According to MACE-MPA-0 (machine-learned potential), In<sub>3</sub>Au<sub>2</sub>Sb<sub>2</sub>P<sub>3</sub> in Cm, #8 has a bulk modulus of 63 GPa.

Measurements on SnO2 (P42/mnm) find a volume of 11.92 Å³/atom (diffraction). According to LDA, SnO2 in P42/nmc has a volume of 11.1 Å³/atom.